Computed values

At the MS-PBEl level, CaRuNiGa2 (space group I-4m2) shows a volume of 17.6 Å³/atom.
At the DFT-r2SCAN level, Zr2Pd (space group I4/mcm, tetragonal) shows a volume of 20.2 Å³/atom. Experimentally, Zr2Pd (I4/mmm) has a volume of 19.87 Å³/atom (diffraction).
At the AM05 level, B19 MoRh (space group Pmma) shows a volume of 14.2 Å³/atom.
At the r²SCAN+D3(BJ)-ATM level, GaAgFr2F6 (space group Fm-3m, cubic) shows a volume of 17.4 Å³/atom.